Simulation summary

We ran mTASK on SrAl2TeSe3 [Aem2] and found that its calculated band gap is 4.0 eV.
We ran GW (G0W0 from r2SCAN) on orthorhombic barium metaplumbate (remark: doubtful) and found that its calculated band gap is 0.8 eV.
We ran PBEsol+SOC on ZrCo3Al2 [P4/mmm] and found that its calculated band gap is 0.0 eV.
When Zr3CuAu2Ga3Sn3 [P-1] (-1% (010) biaxial strain) is calculated with GGA-PBEsol, the calculated band gap is 0.0 eV.
As measured, unstrained La2O3 (P-3m1) has a band gap of 6.0 eV (indirect, approximate). We ran r2SCAN+D3(BJ)-ATM on hexagonal lanthanum oxide (uniaxially strained by +1.5% along [11-20]) and found that its calculated band gap is 4.2 eV.
When ScAu4Sn [F-43m] is calculated with HSE, the calculated band gap is 0.0 eV.
Experiment gives NbN (Fm-3m) at ambient pressure a band gap of 0 eV (a metal, no gap). When WC-type niobium nitride (under 2.5 GPa) is calculated with GGA-PBEsol, the calculated band gap is 0.0 eV.
We ran GGA-PBEsol on Sn3Si2 [I41/amd] and found that its calculated band gap is 0.0 eV.
We ran HSE on delafossite CuInO2 [R-3m] and found that its calculated band gap is 1.7 eV.
When Sc3AlN4 [Pm-3m] is calculated with HSE, the calculated band gap is 1.5 eV.
We ran evGW@r2SCAN on AgLi2LaP2 [P-3m1] (fixed NaLi2LaP2 cell) and found that its calculated band gap is 0.8 eV.
We ran r2SCAN+SOC on Co2Ir [P-6m2] (remark: not the ground state) and found that its calculated band gap is 0.0 eV.
We ran GGA-PBEsol on In2GaAsP2 [I-4m2] and found that its calculated band gap is 0.4 eV.
We ran HSE on YScIn2N4 [P2/m] (+1.2% (001) biaxial strain) and found that its calculated band gap is 2.7 eV.
When PdPtH6 [R-3] is calculated with r2SCAN+rVV10+SOC, the calculated band gap is 0.0 eV.
When Zr2Ni2GaSb [I-42d] is calculated with RS-DDH, the calculated band gap is 0.7 eV.
We ran HISS+SOC on La2SeO5 [Aem2] and found that its calculated band gap is 5.4 eV.
When ScRhSe [F-43m] is calculated with r2SCAN0, the calculated band gap is 0.9 eV.
We ran WC on Ga5AlP4As2 [P3m1] (uniaxially strained by +1% along [11-20]) and found that its calculated band gap is 0.4 eV.
When InAl4N2As3 [I-4m2] (fixed GaAl4N2As3 cell) is calculated with HSE, the calculated band gap is 0.0 eV.
We ran HSE on SrPtZn [P-6m2] and found that its calculated band gap is 0.0 eV.
We ran GGA-PBEsol on ordered InP0.5As0.5 [R3m] (+1% (0001) biaxial strain) and found that its calculated band gap is 0.0 eV.
When Cd2Hg2ZnSe5 [Cm] (-1.5% (001) biaxial strain) is calculated with HSE, the calculated band gap is 0.8 eV.
We ran HSE on BeCdSn2As4 [I-4] and found that its calculated band gap is 0.8 eV.
When Ga3Al2Bi3Sb2 [C2] (+1.6% biaxial strain in the (001) plane) is calculated with vdW-DF-cx, the calculated band gap is 0.0 eV.
We ran HSE06+D3(BJ) on AlBr2I [P-1] (under 2 GPa) and found that its calculated band gap is 4.5 eV.
We ran LDA on Na2LaBiS4 [P2/m] and found that its calculated band gap is 1.7 eV.
In the lab, unstrained PbO2 (β, P42/mnm) shows an optical gap of 1.7 eV. We ran HSE on beta-lead dioxide [P4_2/mnm] (-2.4% (100) biaxial strain) and found that its calculated band gap is 0.8 eV.
We ran r2SCAN+SOC on ZrWGeSi3 [P4mm] (fixed TaWGeSi3 cell) and found that its calculated band gap is 0.0 eV.
We ran HSE on ordered Mg0.75Cd0.25S [R-3m] and found that its calculated band gap is 2.9 eV.
We ran HSE on RhPt2Zn [Cmmm] (-3% (001) biaxial strain) and found that its calculated band gap is 0.0 eV.
When MoPt [Pmma] (+1% uniaxial strain along [001], other dimensions held) is calculated with HSE, the calculated band gap is 0.0 eV.